Simulation summary

ZrN in P6_3/mmc, no. 194, uniaxially strained by +1% along [0001], zero transverse strain
functional: SevenNet-0 (machine-learned potential)
remark: without LO-TO splitting
top optical phonon: 366 cm⁻¹

TaN in P6_3/mmc, no. 194, in the MoN lattice
functional: DFT (PBEsol)
remark: without LO-TO splitting
top optical phonon: 702 cm⁻¹

SrZn2Ge2 in I4/mmm, at 1.5 GPa
functional: r2SCAN+D3(BJ)
density of states within about 0.2 eV of the Fermi level: 0.173 states/eV per atom

Na6CTe in P-6m2, no. 187
functional: MACE-MPA-0 (machine-learned potential)
lowest optical phonon at the zone centre (negative if imaginary): -55.34 cm⁻¹

SnGe in P6_3/mmc, no. 194
functional: DFT-LDA
remark: doubtful: it includes the strain energy of another functional's geometry
energy of formation: 0.2 eV per atom

CsCl-type RhMg in Pm-3m
functional: RPBE
energy of formation: -0.4 eV per atom

MoSe2, 2D slab
functional: LAK
calculated band gap: 1.5 eV

WSe3 in P4/ncc, no. 130, -1% biaxial strain parallel to (001)
functional: r2SCAN+D3(BJ)
hole mass (harmonic mean over directions): 1.284 m_e
energy relative to the unstrained cell: 2.757 meV/atom
mean in-plane stress, positive in tension: -1.520 GPa

Nb2ZrC3 in P-3m1, no. 164
functional: DFT (PBE)
volume: 12 Å³ per atom

CdZnC4N4S4 in I-4, no. 82, +1.2% biaxial strain parallel to (001)
functional: DFT (PBEsol)
volume: 20 Å³ per atom

Sn3SeTe2 in P-3m1, no. 164, -1.2% biaxial strain parallel to (0001)
functional: DFT (PBEsol)
calculated band gap: 0.0 eV

IrPtCoAl3 in P4mm, no. 99, uniaxial strain ε = +1.6% along [100]
functional: DFT (PBEsol)
volume: 13 Å³ per atom

CsLiSnN2 in P-4m2, no. 115
functional: PBE0@PBE
calculated band gap: 2.2 eV

In4Te2SeS in P3m1, no. 156, -1% biaxial strain parallel to (0001)
functional: PBE+D3(BJ)
energy relative to the unstrained cell: 1.249 meV/atom
mean in-plane stress, positive in tension: -0.655 GPa

MgPb3O4 in I4mm, no. 107
functional: rev-vdW-DF2
remark: doubtful
lattice constant c: 9.616 Å

ZrTiO4 in Cmmm, no. 65, -0.8% biaxial strain parallel to (100)
functional: DFT (PBEsol)
energy relative to the unstrained cell: 2.515 meV/atom
mean in-plane stress, positive in tension: -4.385 GPa

Sc5InN6 in C2/m, no. 12
functional: DFT-LDA
remark: doubtful: it includes the strain energy of another functional's geometry
energy of formation: -2.0 eV per atom

ScTaO4 in Cmmm, +1.6% biaxial strain in the (001) plane
functional: DFT (PBEsol)
remark: doubtful
energy relative to the unstrained cell: 6.104 meV/atom

Sn2Si3C4Ge in Cm
functional: SevenNet-l3i5 (machine-learned potential)
remark: without LO-TO splitting
top optical phonon: 928 cm⁻¹

hexagonal ZnSe, under biaxial strain of +1.5% in the (0001) plane, other dimensions fixed
functional: DFT (PBEsol)
remark: without LO-TO splitting
top optical phonon: 206 cm⁻¹
measured: unstrained ZnSe (zincblende, F-43m): highest zone-centre phonon 207 cm⁻¹ (Raman scattering)

2H-SiC, B4-type starting model
functional: HSE06@PBE
calculated band gap: 3.2 eV
measured: band gap 3.2 eV (2H)

RuPtNi2Si4 in Pm, no. 6, uniaxially strained by +3% along [100], zero transverse strain
functional: PET-MAD-S 1.6 (machine-learned potential)
energy relative to the unstrained cell: 10.05 meV/atom
uniaxial stress, positive in tension: 7.767 GPa

HgZnAl6 in P4/mmm, no. 123, +2.4% biaxial strain parallel to (110)
functional: PET-OMat-S (machine-learned potential)
volume: 18 Å³ per atom

double perovskite Cs2CuBiCl6 in Fm-3m, no. 225, at a pressure of 4 GPa
functional: GLLB-SC
hole mass (harmonic mean over directions): 0.434 m_e